Simulation summary

InP in R-3m | GFN1-xTB (tight binding) | volume: 27.7 Å³/atom [measured: InP (F-43m): volume = 25.03 Å³/atom (diffraction)]
ZnBa2Sb2 in Ibam, -0.5% biaxial strain in the (001) plane | PET-MAD-S 1.6 (machine-learned potential) | volume: 35.5 Å³/atom [measured: unstrained ZnBa2Sb2 (Ibam): volume = 35.37 Å³/atom (200 K, diffraction)]
Al2GaBN4 in I-42m | PET-OMat-S (machine-learned potential) | volume: 9.6 Å³/atom
ZrTiSrBaO6 in F-43m, -2.4% biaxial strain in the (001) plane | HSE06 | theoretical direct band gap: 3.954 eV
Ir3LaSi2 in P6/mmm | WC | DOS within ~0.2 eV of E_F: 0.250 states/eV per atom
TaZrC2 in R-3m, +1.5% shear strain between [1-100] and [0001] | LDA | mean nearest-neighbour distance: 2.229 angstrom | minimum first-shell distance around Ta: 2.209 angstrom | longest center-to-vertex distance in the Ta coordination polyhedron: 2.231 angstrom
NaInO2 in R-3m | PBEsol (remark: doubtful: the cell is unstable against strain in DFT) | C11: 157.2 GPa | C12: 59.27 GPa | C13: 42.16 GPa | C33: 250.8 GPa | C44: -26.20 GPa
FeLi4Te3O12 in P2 | PBE+U | a: 5.025 angstrom | b-axis lattice constant: 8.643 angstrom | c: 5.219 angstrom | conventional-cell β: 91.00 degrees
TaS2, 2D sheet, -2.4% biaxial strain in its plane | PBEsol | lowest zone-centre optic mode frequency (negative when imaginary): 235.8 1/cm
BiCl3, 2D sheet, +1.6% uniaxial strain in its plane, at right angles to a shortest lattice vector | revPBE | E_vac − E_CBM: 4.31 eV
PbCsBr2I in Amm2, -1.5% uniaxial strain along [100] | PET-OMAD-S+D3(BJ) (machine-learned potential) | E(ε) − E(0): 1.159 meV atom⁻¹ | uniaxial stress (+ tensile, − compressive): -0.595 GPa
Ti2Sc2O7 in C2/m, +0.75% uniaxial strain along [100] | PBEsol | average electron effective mass: 2.75 m_0
scotlandite (PbSO3) | PBEsol | lowest zone-centre optic mode frequency (negative when imaginary): 52.11 1/cm | mean electronic dielectric constant ε_∞: 4.565 | static refractive index n(0) averaged over directions: 2.137 [measured: refractive index = 2.052 (at 589 nm, immersion liquids)]
Li4Ag2ZnGe in R3m | PW91 | theoretical energy gap: 0.00 eV
Ag6GaSn in Pmm2, +1.5% biaxial strain in the (001) plane | LDA | DOS within ~0.2 eV of E_F: 0.274 states/eV per atom
SnVSe4 in P2/m | PBE+D3(BJ) | volume: 22.4 Å³/atom